With r2SCAN+D3(BJ), we obtain for Ga2TeSe in R3m (remark: doubtful: it includes the strain energy of another functional's geometry) an E_f of -0.51 eV/atom.

Calculations on monoclinic InSe with PBE+D3(BJ) yield a lattice constant a of 11.88 Å, a b lattice parameter of 4.136 Å, a cell length c of 4.497 Å, a density of 6.235 g/cm3, an average nearest-neighbour interatomic distance of 2.686 Å and a β (conventional cell) of 110.8 degrees. When InSe (phase not stated) is measured, the density is 5560 kg/m³.

With DFT-PBEsol, we obtain for the point defect Sr_Ba^{0} in rhombohedral Ba2SrP2O8 in R-3m, no. 166 (relative to the pure elements, supercell of 26 atoms) an E_f of 0.10 eV.

Calculations on the (100) face of tetragonal GaAlSb2 in P-4m2, no. 115 (thickness t = 10.9 Å) with DFT-PBEsol yield a theoretical band gap of 0.44 eV.

With DFT (LDA), we obtain for ZnSe a lattice constant a of 5.578 Å, a density of 5.524 g/cm3, an average nearest-neighbour interatomic distance of 2.415 Å and an average distance from Se to its 4 nearest neighbors of 2.415 Å. In experiments on it, a = 5.667 Å (zinc blende, 300 K) and the density is 5.28 g/cm³ (sphalerite).

With PET-OMat-S (machine-learned potential), we obtain for the (110) surface of Pb5S4Te in I4/m (20.1 Å film) an E_surf of 0.24 J/m^2.

With DFT-PBEsol, we obtain for trigonal In6P3SbAs2 in P31m, no. 157 a lattice constant a of 7.396 Å and a cell length c of 7.031 Å.

Calculations on the (001) face of triclinic Na2LiNi3O6 in P-1, no. 2 (thickness t = 12.4 Å) with DFT-PBE (remark: doubtful) yield a N(E) within ~0.2 eV of E_F of 0.207 states/eV per atom and a spin polarisation near the Fermi level of 99.15 %.

With DFT-PBEsol, we obtain for orthorhombic Li2CuAuO2 in Fmmm, no. 69 a V/N of 12.1 Å3/atom.

Calculations on a nanosheet of alpha-Hg2MoO4 in C2/c, no. 15 (2-layer-thick film) with DFT (LDA) yield a harmonic average of the effective mass of holes over crystal directions of 0.792 m0.

With DFT-HSE06, we obtain for the (11-20) face of rhombohedral Cd5SeTe4 in R3m, no. 160 (thickness t = 9.2 Å) a theoretical band gap of 2.09 eV. Experiment gives bulk Cd5SeTe4 (alloy, F-43m) a band gap of 1.43 eV (photoluminescence).

Calculations on a (010) film of AuCuSn2 (about 11 Å thick ({0001} on the underlying hexagonal axes), with In for the outermost Sn) with DFT-PBE yield an average nearest-neighbour interatomic distance of 2.672 Å, a distance between the outermost atomic planes of 10.12 Å and a substituent–host nearest-neighbor distance in the film of 2.714 Å.